Computed values

Crystal	Symmetry	System	Method	Remark	Workfunction [eV]	expt.
PtTe	R-3m	sheet, 1 layer	rev-vdW-DF2	-	4.83	-
(001) Si2C3 surface	C2/m, monoclinic	12.7 Å thin film	DFT (LDA)	-	5.39	-
(110) CsCl-type IrGa surface	-	4.3 Å thin film	HSEsol	-	5.23	-
(110) TiMoSi4 surface	F222, orthorhombic	6.1 Å thin film	DFT (r2SCAN)	-	4.30	-
HfPdSi	-	(001) slab, approximately 11 Å thick, with Pb on the outermost Si sites	DFT (LDA)	-	4.03	-
BiSbTe3	-	neutral Bi on the Te site (next to 2 Bi and 1 Sb) in a sheet, supercell size: 20 atoms	DFT (LDA)	doubtful	5.05	-
(110) NiFe surface	P4/nmm, tetragonal	7.0 Å thin film	DFT (LDA)	-	4.51	-
NbP	I41md	(110) surface, 3.5 Å film	TPSS	-	4.21	-
NiSi	-	(001) slab, film thickness ~11 Å	DFT (PBEsol)	-	4.47	-
ScAuGe	P4/nmm	(100) surface, 11.9 Å film	DFT (PBEsol)	-	3.75	-
ZnAsS	Pnma	(010) surface, 5.5 Å film	DFT (PBEsol)	-	4.89	-
(100) TaNbC2 surface	C2/m, monoclinic	6.3 Å thin film	DFT (PBE)	-	4.01	-
(111) Pd surface	-	4.5 Å thin film	DFT (PBE)	-	5.25	work function 5.55 eV ((111) face)
(101) CsMn2P2 surface	I4/mmm, tetragonal	10.9 Å thin film	DFT (LDA)	-	3.82	-
(111) CaF2-type CoSi2 surface	-	9.2 Å thin film	AM05	-	5.10	CoSi2 (Fm-3m): work function 4.4 eV
(100) CoCu surface	C2/m, monoclinic	8.2 Å thin film	DFT (PBE)	-	4.83	-
(111) W3Ni surface	Pm-3m, cubic	6.7 Å thin film	DFT (PBEsol)	-	5.08	-
(001) rock-salt ZrC surface	Fm-3m, cubic	4.7 Å thin film	DFT (PBEsol)	-	3.09	ZrC (Fm-3m): work function 3.5 eV
Ge3C	P-4m2	(100) surface, 16.3 Å film	DFT (PBE)	-	4.32	-
(100) TaAsP surface	C2/m, monoclinic	8.0 Å thin film	DFT (PBE)	-	4.96	-
B5N2P3	Imm2	(010) surface, 7.4 Å film	DFT (PBE)	-	5.55	-
(001) TiGeSi surface	C2/c, monoclinic	4.3 Å thin film	DFT (LDA)	-	4.18	-
NiAl	-	(11-20) slab, slab thickness ca. 8 Å, Miller indices {110} in the underlying cubic lattice, In substitution at the outermost Al positions	DFT (r2SCAN)	-	4.31	-
(010) NbV surface	Cmmm, orthorhombic	9.3 Å thin film	DFT (PBE)	-	4.53	-